First-principles data

Crystal & Symmetry & System & Method & Volume per atom [A^3/atom] & observed \\
\hline
orthorhombic IrTaSi$_2$ & Pmn2$_1$ & under biaxial strain of +3% in the (001) plane & DFT (PBE) & 15.0 & - \\
trigonal SnMg$_2$Se$_3$ & P$\bar{3}$m1 & - & DFT (LDA) & 21.9 & - \\
rutile-type palladium(II) fluoride & - & - & DFT (PBE) & 14.1 & volume = 13.64 Å³/atom (diffraction) \\
YLuSi2O7 & C2/c & - & DFT (r2SCAN) & 12.8 & - \\